{"formula": "LiF", "sg": "P63/mmc", "xc": "r2SCAN", "average volume per atom [A^3/atom]": 9.3, "measured": "LiF (Fm-3m): volume 8.17 Å³/atom (diffraction)"}
{"formula": "ordered BiCd0.5Zn0.5O2Br0.5Cl0.5", "sg": "Pm", "xc": "r²SCAN+rVV10", "formation energy from the elements [eV/atom]": -1.39}
{"formula": "NaTlAg3Bi3Cr16O56", "sg": "I4", "xc": "r2SCAN", "net spin moment [μB per atom]": 0.00}
{"formula": "face-centered cubic Zn", "xc": "r2SCAN", "calculated density [g/cc]": 7.59, "cohesive energy per atom [eV/atom]": 1.44, "DOS at the Fermi level [per eV per atom]": 0.29, "measured": "Zn (hcp, P63/mmc): cohesive energy 1.35 eV per atom; Zn (hexagonal close-packed, P63/mmc): density 7.14 g/cm³"}
{"formula": "Ti17Ta3PtAu11C16(0001)", "sg": "P-3m1", "case": "slab: large", "xc": "r2SCAN", "meta-GGA (r2SCAN) adsorption energy for *H [eV]": -0.55, "adsorption energy of OH calculated with the r²SCAN functional [eV]": 0.39, "r²SCAN adsorption energy difference ΔE_H − ΔE_OH [eV]": -0.93}
{"formula": "Ir2SbAsS2", "sg": "R3", "xc": "r²SCAN+rVV10", "net spin moment [μB per atom]": 0.00}
{"formula": "Al2O2(TeO3)", "sg": "P-1", "case": "(001) surface", "xc": "r2SCAN", "remark": "with the H2O split", "Ead for H2O adsorption [eV]": -0.90}
{"formula": "BaReO4", "sg": "Cmcm", "xc": "r2SCAN", "average volume per atom [A^3/atom]": 13.9}